First-principles data

Compound; Symmetry; Functional; Volume per atom [A^3/atom]; lab value
K6LaIrTa6O21; R-3, No. 148; r²SCANh; 12.6; -
Ga7RhTi8O28; P1, No. 1; DFT-r2SCAN; 12.3; -
ScSbS3; Pnma, No. 62; DFT-r2SCAN; 23.7; -
SnWO4; Pnna; DFT-r2SCAN; 13.8; volume = 13.65 Å³/atom (diffraction)
ordered GeTe0.75Se0.25; R3m, No. 160; HSEsol; 25.6; -
CaYPt; Pnma, No. 62; DFT-r2SCAN; 26.1; -
Sc6PtCd; F4132, No. 210; DFT-r2SCAN; 21.3; -
Ti8Sn15TeO48; Cmm2, No. 35; DFT-HSE06; 11.5; -
YBi2Cu2O4; I4/mmm; r²SCAN+rVV10; 16.2; -
InSnI3; R-3, No. 148; HSE06+D3; 42.1; -
Sr2Ga2Se5; Pbca, No. 61; r²SCAN+rVV10; 26.4; -
La2NiSi; Pmc21; DFT-r2SCAN; 24.2; -